## wurtzite CdTe (space group P63mc)
DFT (PBE) results
m$_{e}$*: 0.06 m₀
lab value: CdTe (zincblende, F-43m): electron mass = 0.11 m_e (300 K)

## Ga2AlNSb2 (space group I-4m2), +2% biaxial strain in the (110) plane, other dimensions held
DFT (PBE) results
near-Fermi-level density of states (DOS, window half-width ≈ 0.2 eV): 0.354 states/eV per atom
strain-induced change in total energy: 7.212 meV per atom
average in-plane stress (tensile positive): 2.421 GPa

## Al3As2PO12 (space group C2), -0.8% uniaxial strain along [001]
DFT (PBE) results
longest center-to-vertex distance in the O coordination polyhedron: 1.769 Å
mean transverse normal strain: 0.195 %

## BiSb$_{3}$Se$_{2}$Te$_{4}$ (space group No. 6)
DFT (r2SCAN) results
remark: doubtful: it includes the strain energy of another functional's geometry
formation energy per atom: -0.18 eV per atom

## ordered Ga$_{0.75}$Al$_{0.25}$P (space group No. 25)
PW91 results
calculated band gap: 1.59 eV

## Ir$_{3}$Ti$_{3}$GeSi$_{2}$ (space group No. 174)
BLYP results
remark: doubtful: it includes the strain energy of another functional's geometry
formation energy per atom: -0.75 eV per atom

## ordered Ga$_{0.5}$Al$_{0.5}$N (space group No. 123)
PBE+D3(BJ) results
remark: doubtful: it includes the strain energy of another functional's geometry
E − E(Pm ordering): 18.13 meV per atom

## LaCuOSe (space group P4/nmm), -0.5% biaxial strain in the (110) plane
DFT (PBEsol) results
V/N: 17.3 A^3/atom
lab value: unstrained LaCuOSe (P4/nmm): volume = 18.19 Å³/atom (diffraction)

## Li2CdZnP2 (space group R3m)
DFT (PBEsol) results
calculated band gap: 0.78 eV

## ordered Mg$_{0.75}$Zn$_{0.25}$O (space group No. 166), +1% [11-20] uniaxial strain, lateral dimensions fixed
rigid-ion Morse (force field) results
lowest optical phonon frequency at Γ (imaginary shown as negative): 126.8 1/cm

## AlInS$_{3}$ (space group No. 194)
DFT (PBE) results
remark: doubtful: it includes the strain energy of another functional's geometry
formation energy per atom: -0.72 eV per atom

## ordered In$_{0.25}$Ga$_{0.75}$Te$_{0.25}$Se$_{0.75}$ (space group No. 156), under 1.5 GPa pressure
MACE-MPA-0+D3(BJ) (machine-learned potential) results
lowest optical phonon frequency at Γ (imaginary shown as negative): 21.35 1/cm